DFT results

compound, symmetry, system, theory, remark, highest-frequency Γ mode without LO–TO splitting [cm⁻¹], lab value
AlInSc3N5, Cm, -, PBEsol, without LO-TO splitting, 639, -
AlBN2, Pmc2_1, -, PBEsol, without LO-TO splitting, 1008, -
PbF2, Fm-3m, at 2.5 GPa, PBEsol, without LO-TO splitting, 264, "PbF2 (Fm-3m) at ambient pressure: highest zone-centre phonon = 257 cm⁻¹ (300 K, Raman scattering)"
Al3ScO6, R3, -, MACE-MPA-0+D3(BJ) (machine-learned potential), without LO-TO splitting, 726, -
HfO2, Pca2_1, uniaxially strained by +1.6% along [100], PBEsol, without LO-TO splitting, 723, "unstrained HfO2 (monoclinic, P21/c): highest zone-centre phonon = 774 cm⁻¹ (highest Raman-active mode, Raman spectroscopy)"
SnSi3O8, C2, -, SevenNet-l3i5 (machine-learned potential), without LO-TO splitting, 1152, -
B20 RuGe, P2_13, -, PET-OMat-S (machine-learned potential), without LO-TO splitting, 287, -
B1 ZrN, -, -, PBE, without LO-TO splitting, 480, -